Calculated properties

## In5Se8 (110) (F-43m, #216)
DFT (r2SCAN) results
E_surf: 0.18 J m⁻²

## VLiO3 (R-3, #148)
hybrid DFT (HSE06) results
calculated band-gap energy: 4.08 eV
measured: VLiO3 (C2/c): band gap = 3.1 eV (powder, 295 K, diffuse reflectance)